We ran HSE06 on the rubidium potassium silver telluride RbKAg2Te2 [P-3m1] and found that its computed lowest direct bandgap is 1.289 eV and its direction-averaged hole mass mh (harmonic mean) is 0.214 m_e.

We ran HSE06 on the (100) surface of BaCuPS4 [I-4] (10.1 Å film) and found that its computed lowest direct bandgap is 3.359 eV.

We ran PBEsol on the Al3GaAs2Sb2 (11-20) surface [P3m1] (film thickness 6.3 Å) and found that its computed lowest direct bandgap is 0.520 eV.

When the magnesium hafnium nitride MgHfN2 [R-3m] is calculated with HSE03, the computed lowest direct bandgap is 3.264 eV.

When the GeSiO4 (001) surface [P-421m] (film thickness 16.8 Å) is calculated with PBE0@PBE, the computed lowest direct bandgap is 3.703 eV.

When the (010) facet of yttrium indium selenide YInSe3 [P21/m] (film thickness 6.2 Å) is calculated with HSE12, the computed lowest direct bandgap is 2.710 eV.

We ran HISS on the (11-20) surface of YInSe2 [R3m] (6.1 Å film) and found that its computed lowest direct bandgap is 2.184 eV.

We ran PBEsol on the silver zinc phosphate (100) surface [I-4] (film thickness 5.1 Å) and found that its computed lowest direct bandgap is 2.256 eV.

We ran r2SCAN on scheelite-type scandium vanadate [I41/a] and found that its computed lowest direct bandgap is 2.774 eV. In the lab, ScVO4 (I41/amd) shows an optical gap of 3.49 eV (77 K, lowest band of the luminescence excitation spectrum).

We ran HISS+SOC on the Y2Cs2S3Te (11-20) surface [P3m1] (film thickness 8.3 Å) and found that its computed lowest direct bandgap is 3.023 eV.

When the SrB2C2 (101) surface [I4/mcm] (film thickness 8.9 Å) is calculated with HISS, the computed lowest direct bandgap is 1.423 eV.

When the (11-20) facet of strontium copper arsenide SrCuAs [P-6m2] (film thickness 10.4 Å) is calculated with HSE06, the computed lowest direct bandgap is 0.751 eV.

When GeI2 [P63mc] is calculated with HSE06, the computed lowest direct bandgap is 2.619 eV and the direction-averaged hole mass mh (harmonic mean) is 1.306 m_e. Experimentally, GeI2 (P-3m1) has a band gap of 2.59 eV (optical measurement).

When the (10-10) facet of cadmium zinc selenide Cd2ZnSe3 [P31m] (film thickness 6.3 Å) is calculated with HSE06, the computed lowest direct bandgap is 2.885 eV. In experiments on bulk Cd2ZnSe3 (alloy, P63mc), the band gap is 1.99 eV (295 K, photoluminescence).

When Rb2AgBiCl6 [I4/m] is calculated with HSE06, the computed lowest direct bandgap is 4.054 eV.

When the (010) surface of Zn3Se2Te [Cc] (12.3 Å film) is calculated with PBEsol, the computed lowest direct bandgap is 1.629 eV.

We ran r2SCAN on the thallium copper selenide TlCu3Se2 [C2/m] and found that its computed lowest direct bandgap is 0.404 eV.

When the (001) surface of KBH4 [P42/nmc] (6.5 Å film) is calculated with HISS, the computed lowest direct bandgap is 7.481 eV.

We ran SG4 on the (11-20) surface of ZnGaAsS [R3m] (5.9 Å film) and found that its computed lowest direct bandgap is 1.274 eV.

When the ZnCd4S3Se2 (010) surface [Cm] (film thickness 6.2 Å) is calculated with HSE03, the computed lowest direct bandgap is 2.464 eV.

When the Cd2Cs2OSe2 (010) surface [C2/m] (film thickness 4.3 Å) is calculated with HISS+SOC, the computed lowest direct bandgap is 2.633 eV.

When ZrSnS4 [P21] is calculated with GW (G0W0@r²SCAN), the computed lowest direct bandgap is 1.690 eV.

We ran optB88-vdW on the Ca2MgSbBi (100) surface [Cmc21] (film thickness 9.4 Å) and found that its computed lowest direct bandgap is 0.532 eV.

We ran HSE06 on the Pb5Se2Te3 (11-20) surface [R-3m] (film thickness 4.5 Å) and found that its computed lowest direct bandgap is 1.823 eV.

When the (11-20) facet of potassium mercury phosphide K4HgP2 [R-3m] (film thickness 8.4 Å) is calculated with PBE0@PBE, the computed lowest direct bandgap is 1.586 eV.

We ran r2SCAN on a freestanding sheet of InSn2SbTe5 [P21] (layer count 2) and found that its computed lowest direct bandgap is 0.989 eV.

We ran HISS+SOC on the (010) facet of sodium thallium arsenide Na2TlAs [P21/m] (film thickness 4.5 Å) and found that its computed lowest direct bandgap is 1.070 eV.

We ran TPSS on the (11-20) facet of cesium potassium cadmium phosphide CsKCd2P2 [P-3m1] (film thickness 8.8 Å) and found that its computed lowest direct bandgap is 1.198 eV.

When a (110) slab of strontium hexafluorotitanate (slab thickness of about 9 Å, indexed in the ordered cell, F atoms nearest the surface replaced with Cl) is calculated with HISS, the computed lowest direct bandgap is 2.411 eV.

When Sn4GeS4Se6 [Cm] is calculated with r²SCAN+D3(BJ), the computed lowest direct bandgap is 0.713 eV.

We ran GAM on the (110) facet of francium potassium aluminum chloride Fr2KAlCl6 [Fm-3m] (film thickness 7.5 Å) and found that its computed lowest direct bandgap is 4.037 eV.

When the (11-20) surface of NaAg2TlSe2 [P-3m1] (11.1 Å film) is calculated with PBEsol, the computed lowest direct bandgap is 0.435 eV.